DFT results

According to PBE, AlMoC2 (R-3m) (under 9 GPa) has a D(E) averaged from about 0.2 eV below to about 0.2 eV above E_F of 0.378 states/eV per atom and a mean Fermi speed of 4.787 10⁵ m/s. According to r2SCAN, CuInW2O8 (P2) (uniaxial strain ∥ [001]: +2%, transverse dimensions constant) (remark: doubtful) has a reciprocal of the direction-averaged inverse hole effective mass of 2.846 m_0. According to PBE, Ni5S8 (C2/m) (-1% biaxial strain in the (001) plane) has a calculated band-gap energy of 0.00 eV. According to PBE, SnGeTe2 (R-3m) (+6.75% shear strain between [1-100] and [0001]) has a strain energy of 22.32 meV per atom and a σ_shear of 3.522 GPa. According to PBEsol, Ni2Si (Pnma) (+3% biaxial strain in the (001) plane) has a D(E) averaged from about 0.4 eV below to about 0.4 eV above E_F of 0.425 states/eV per atom, a strain energy of 18.16 meV per atom and a ⟨σ_∥⟩ (tension positive) of 8.819 GPa. At the GFN1-xTB (tight binding) level, ordered W0.75Mo0.25S2 (Imm2) (uniaxial strain ∥ [100]: +2%) shows an electron effective mass m* of 0.80 m_0. According to LDA, Ge2Si (I-4m2) (under biaxial strain of +1% in the (001) plane) has a lowest zone-centre optic mode frequency (negative when imaginary) of 80.86 cm⁻¹. At the PET-OMat-S (machine-learned potential) level, CuAu-I-type GaSb0.5As0.5 (under biaxial strain of +1.6% in the (100) plane) shows a V/N of 27.5 Å³/atom. According to rev-vdW-DF2, NbAsBr (P3m1) has a V/N of 22.5 Å³/atom. At the PET-OMAD-S (machine-learned potential) level, InAlAsSb (R3m) (under biaxial strain of -1.2% in the (0001) plane) (remark: without LO-TO splitting) shows a maximum zone-center phonon frequency (no LO-TO splitting) of 343 cm⁻¹. According to SevenNet-0 (machine-learned potential), Li2CuO2 (C2/c) has a compression modulus of 61 GPa. At the LDA level, D023 HfAl3 (uniaxial strain ∥ [001]: -1%) shows a D(E) averaged from about 0.2 eV below to about 0.2 eV above E_F of 0.287 states/eV per atom. According to PBE, Al2PCl (P-6m2) (remark: doubtful: it includes the strain energy of another functional's geometry) has an enthalpy of formation of -0.22 eV per atom. At the r2SCAN level, CuZnSe2 (R3m) (under biaxial strain of -1% in the (0001) plane) shows an out-of-plane strain normal to (0001) of 0.848 %. At the r2SCAN+rVV10 level, B2 PtAl (remark: without LO-TO splitting) shows a maximum zone-center phonon frequency (no LO-TO splitting) of 229 cm⁻¹. At the LAK level, Ga (Fm-3m) shows a D(E) averaged from about 0.2 eV below to about 0.2 eV above E_F of 0.371 states/eV per atom and a mean Fermi speed of 16.83 10⁵ m/s. At the PBE level, SrCu2O2 (I41/amd) (under biaxial strain of -0.8% in the (001) plane) shows a lattice constant a of 5.507 Å, a lattice parameter c of 9.919 Å, a volumetric mass density of 5.447 g/cm^3, a mean nearest-neighbor separation of 1.981 Å, a shortest bond length from Cu to its first coordination sphere of 1.858 Å and a maximum first-shell bond length around copper of 1.858 Å. When unstrained SrCu2O2 (I41/amd) is measured, a = 5.469, c = 9.826 Å (powder) and the density is 5.54 g/cm³ (single crystal, X-ray density, X-ray diffraction). At the HSE06 level, a two-dimensional crystal of ordered As2Se1.5S1.5 (+2% uniaxial strain along the shortest lattice vector) shows a calculated minimum vertical band gap of 3.120 eV. At the PBE level, Li2F (P-3m1) (uniaxial strain ∥ [11-20]: -1.6%) shows a V/N of 12.1 Å³/atom. According to SevenNet-l3i5 (machine-learned potential), karrooite (MgTi2O5) (Cmcm) (under biaxial strain of +2% in the (001) plane) has a V/N of 12.0 Å³/atom. Experimentally, unstrained MgTi2O5 (Cmcm) has a volume of 11.37 Å³/atom (diffraction). According to LDA, InGa2AlSb4 (R3m) (remark: without LO-TO splitting) has a maximum zone-center phonon frequency (no LO-TO splitting) of 324 cm⁻¹. According to PBEsol, Sr2Bi (I4/mmm) has a V/N of 37.9 Å³/atom. Experiment gives it a volume of 36.98 Å³/atom (diffraction). According to HSE06@PBE, ordered Sn0.5Si0.5O2 (P21) (+1% biaxial (010) strain at constant perpendicular cell length) has a calculated band-gap energy of 4.20 eV. At the PBEsol level, SnSi2O6 (C2) shows a shortest bond length from O to its first coordination sphere of 1.621 Å and a maximum first-shell bond length around oxygen of 1.637 Å.